Simulation summary

Calculations on KLiTe (P4/nmm) with r²SCAN yield a volume per atom of 30.1 Å^3/atom. Measurements on KLiTe (P4/nmm) find a volume of 30.12 Å³/atom (diffraction).
Calculations on Rb2Mn2C12O12·2H2O (P2_1/c) with r²SCAN yield a volume per atom of 11.4 Å^3/atom.